Calculated properties

[r²SCAN+D3(BJ)] Se (P3121), +1.5% biaxial strain in the (0001) plane: cell volume per atom = 27 Å³ per atom; vs lab value: unstrained Se (P3121): volume 26.10 Å³/atom (diffraction)
[DFT (PBEsol)] In2O8TaV (Amm2), -1.2% [010] uniaxial strain: cell volume per atom = 14 Å³ per atom
[DFT (PBEsol)] MgNbO6Ta (P-421m), -1.5% equibiaxial strain in (100): cell volume per atom = 11 Å³ per atom
[MACE-MPA-0 (machine-learned potential)] Pt3Cu (Pmmm), -2.4% uniaxial strain along [001]: cell volume per atom = 15 Å³ per atom